DFT results

MnTi2O2(PO4)2 (P21/c), temperature: 300, grain: 20, mass of: Mn, mass: 24.3 / Boltzmann equation in r2SCAN+U, with Mn's mass set to 24.3 / mean width of the phonons, as a share of their frequency, at 300 K by the Boltzmann equation in r2SCAN+U, with one element's mass changed: 2.11 % / share of the lattice thermal conductivity that is tunnelling between modes at 300 K by the Boltzmann equation in r2SCAN+U, with one element's mass changed: 14.12 % / share of the heat-carrying phonons' scattering that is by four-phonon collisions at 300 K by the Boltzmann equation in r2SCAN+U, with one element's mass changed: 9.5 % / free path beyond which half of the heat is carried at 300 K by the Boltzmann equation in r2SCAN+U, with one element's mass changed: 25.1 nm
orthorhombic Gd2TiO5 / Boltzmann equation in r2SCAN / share of the lattice thermal conductivity that is tunnelling between modes at 300 K by the Boltzmann equation in r2SCAN: 7.86 % / mean width of the phonons, as a share of their frequency, at 300 K by the Boltzmann equation in r2SCAN: 2.20 %
NdOCl (P4/nmm) / AMSET (on r2SCAN's bands) / mobility of electrons in the photodiode: 26.3 cm²/(V s) / mobility of holes in the photodiode: 1.9 cm²/(V s)
Ba3Pb2(BO3)3Cl (C2221) / r2SCAN+rVV10 / volume: 16 Å³ per atom; vs experimental value: volume 16.68 Å³/atom (296 K, diffraction)
PdB2O4 (I-42d) / r2SCAN0 / formation energy: -2.1 eV per atom
Sr4CaAl9 (R-3m) / isotropic Eliashberg theory in r2SCAN / superconducting temperature by isotropic Eliashberg theory: 0.2 K
Zn4TeSe2S (I-42m) / r2SCAN meta-GGA / magnetic moment: 0.0 μB per atom
ZrMoN (P4/nmm) / r2SCAN meta-GGA / lowest optical vibration at Γ: 137 cm⁻¹ / highest vibration at Γ, without the longitudinal shift: 555 cm⁻¹
Li2US3 (C2/m) / time-dependent r2SCAN / main peak of electron energy loss by TDDFT: 18.1 eV
Ho2Ni2Al(112) surface (Immm), spin-paired calculation / r2SCAN meta-GGA / work function: 3.6 eV
TlY5Te4 (I4/m), (001) surface / r2SCAN meta-GGA / surface energy: 0.5 J/m²
In2Sb2Te5 (P-3m1) / r2SCAN meta-GGA / least plasma energy over polarisations: 2.42 eV / ratio of the second-greatest to the greatest of the three principal plasma energies: 1 / mean ε2 of the transitions between bands from 800 to 2500 nm: 36.5
MnAlSi (I4mm) / r2SCAN meta-GGA / lattice thermal conductivity in its best direction at 300 K by the Boltzmann equation in r2SCAN: 37.36 W/(m K)
Al2Ti5N3 (R-3m) / isotropic Eliashberg theory in r2SCAN / superconducting temperature by isotropic Eliashberg theory: 1.3 K
SrNdSi4 (I-4m2) / r2SCAN meta-GGA / formation energy: -0.5 eV per atom
CdGa4Sb4S (R3m) / G0W0 with spin-orbit coupling / calculated band gap: 0.5 eV